compound, symmetry, case, functional, remark, result, measured
SnSSe, Cm, -, PBE+D3(BJ), -, lattice constant a 13.00 Å; lattice constant b 7.506 Å; lattice constant c 5.921 Å; density 5.282 g/cm³; mean distance to the nearest neighbour 2.638 Å; β of the conventional cell 90.29 °, -
AuGa2, Fm-3m, -, LAK, -, density of states within about 0.2 eV of the Fermi level 0.307 states/eV per atom; mean Fermi velocity 11.40 10⁵ m/s, -
PtAgCuAl, Pmmm, +2% biaxial strain in the (001) plane, PBEsol, doubtful, strain normal to the (001) plane -2.309 %, -
NbTiGe₂Si₂, F222, -, MACE-MPA-0 (machine-learned potential), -, shear modulus (Hill average) 116.8 GPa; Young's modulus (Hill average) 285.6 GPa, -
Y₃Si₆N₁₁, P4bm, -, PBE, -, volume 12.1 Å³/atom, -
zinc-blende gallium mononitride, -, -, PET-OMAD-S (machine-learned potential), -, formation energy -0.61 eV/atom, GaN (P63mc): formation enthalpy -160 kJ/mol
AgMo₃, R3̄m, -, PBE, -, volume 16.3 Å³/atom, -
InGa3N3As, P3m1, +2.4% uniaxial strain along [0001], PBE, -, density of states within about 0.2 eV of the Fermi level 0.112 states/eV per atom, -
LiMgGa₂Ge₂, P3m1, +4.5% shear strain between [0001] and [1-100], AM05, -, density of states within about 0.2 eV of the Fermi level 0.292 states/eV per atom; energy relative to the unstrained cell 3.304 meV/atom; shear stress 1.302 GPa, -
HgSnN₂, R3m, -, PET-MAD-S 1.6 (machine-learned potential), -, bulk modulus 104 GPa, -
Pd₂CoNiO₄, C2/m, -, HSE06, -, calculated band gap 0.00 eV, -
AuSbTe₂, R3m, -, PBE+D3(BJ), doubtful, density of states within about 0.2 eV of the Fermi level 0.132 states/eV per atom, -
GeTiO4, Cmmm, -, HSE06, -, calculated smallest direct gap 2.861 eV, -
Cs₂InScBrCl₅, I4mm, -, PBE, -, formation energy -1.88 eV/atom, -
ZrGe2SiO8, Cmmm, "+1.6% biaxial strain in the (001) plane, other dimensions held", PBE, -, calculated band gap 2.02 eV, -
zinc-blende ZnS, F4̄3m, +2.4% biaxial strain in the (001) plane, revPBE, -, mean electron effective mass 0.17 m_e, "unstrained ZnS (zincblende, F-43m): electron mass 0.34 m_e (average mass at zone centre)"
hafnium trisulphide, P2₁/m, "+4.5% biaxial strain in the (001) plane, other dimensions held", PBE+D3(BJ), without LO-TO splitting, highest zone-center phonon frequency 517 cm-1, "unstrained HfS3 (P21/m): highest zone-centre phonon 525 cm⁻¹ (Bu diatomic S-S stretch, infrared transmission)"
rock-salt TiN, Fm-3m, +2% uniaxial strain along [001], MEAM (force field), -, volume 9.7 Å³/atom, unstrained TiN (Fm-3m): volume 9.49 Å³/atom (diffraction)
WSiGe, P3₂12, -0.75% uniaxial strain along [0001], PBE0, "doubtful: the run may have ended in a false, metastable or unconverged electronic or spin state", calculated band gap 0.00 eV, -
Sr3CrN3, P63/m, +1% uniaxial strain along [1-100], PBE, -, mean transverse strain -0.155 %, -
barium metatitanate, Pm, +1% biaxial strain in the (001) plane, CHGNet 0.3.0 (machine-learned potential), -, "energy relative to the unstrained cell 2.083 meV/atom; mean in-plane stress, positive in tension 0.732 GPa", -
KZnP, P6₃/mmc, +2% biaxial strain in the (0001) plane, PBE, -, lowest optical phonon at the zone centre (negative if imaginary) 55.35 cm⁻¹, -
CaMgAsI, Pmm2, +1% biaxial strain in the (001) plane, PET-OMat-S+D3(BJ) (machine-learned potential), -, lowest optical phonon at the zone centre (negative if imaginary) 33.16 cm⁻¹, -
CoAl3, P4/mmm, -, PBEsol+SOC, -, density of states within about 0.2 eV of the Fermi level 0.452 states/eV per atom; mean Fermi velocity 5.686 10⁵ m/s, -
MnAl2Te4, Fmm2, "-2.4% biaxial strain in the (001) plane, other dimensions held", MACE-MPA-0 (machine-learned potential), -, "energy relative to the unstrained cell 10.14 meV/atom; mean in-plane stress, positive in tension -2.223 GPa", -
V₃S₄Se₂, P3̄m1, +1% uniaxial strain along [11-20], PBE+D2, -, calculated band gap 0.00 eV, -
ScPdZnAl, F4̄3m, -, PBE, -, lattice constant a 6.398 Å; density 6.182 g/cm³; mean distance to the nearest neighbour 2.770 Å, -
ordered AlAs₀.₂₅P₀.₇₅, P4̄3m, -, GW (G0W0@PBE), -, calculated band gap 1.94 eV, -
TlReS₄, I4₁/amd, -, PBE, -, formation energy -0.24 eV/atom, -
tungsten dinitride, Fd3̄m, -, HSE06@PBE, -, calculated band gap 1.56 eV, -
ordered Sc₀.₆₂₅Al₀.₃₇₅N, P2/m, Pm order with 54% unlike pairs, optB88-vdW, doubtful: it includes the strain energy of another functional's geometry, formation energy -1.81 eV/atom, -
ordered Mg₀.₅Zn₀.₅O, R3̄m, "+2.25% biaxial strain in the (0001) plane, other dimensions held", PBE, -, "hole mass (harmonic mean over directions) 1.215 m_e; energy relative to the unstrained cell 11.04 meV/atom; mean in-plane stress, positive in tension 7.893 GPa", -